Calculated properties

HfSiC2 (P-4m2) was studied in SCAN, where its cell volume per atom equals 13 Å³ per atom.
Within optB88-vdW, Ga2BAs2Sb (I-4m2) is found to have a cell volume per atom of 23 Å³ per atom.
Within GGA-PBEsol, AlB2-type ZrB2 (P6/mmm) (at 2.5 GPa) is found to have a cell volume per atom of 10 Å³ per atom. In experiments on ZrB2 (P6/mmm) at ambient pressure, the volume is 10.18 Å³/atom (diffraction).
Within r²SCAN, kotulskite (PdTe) (P63/mmc) (-1.2% uniaxial strain along [0001]) is found to have a cell volume per atom of 22 Å³ per atom. Experimentally, unstrained PdTe (P63/mmc) has a volume of 21.17 Å³/atom (diffraction).
Within EAM (force field), γ-TiAl (P4/mmm) (20 GPa) is found to have a cell volume per atom of 15 Å³ per atom.
Within PET-OMAD-S (machine-learned potential), Rb2HgO2 (I4/mmm) is found to have a cell volume per atom of 24 Å³ per atom. Experiment gives Rb2HgO2 (I4/mmm) a volume of 24.39 Å³/atom (diffraction).
Within GGA-PBEsol, CdCS3 (R-3c) is found to have a cell volume per atom of 20 Å³ per atom.
Within GGA-PBEsol, PtGeO2 (R-3m) is found to have a cell volume per atom of 12 Å³ per atom.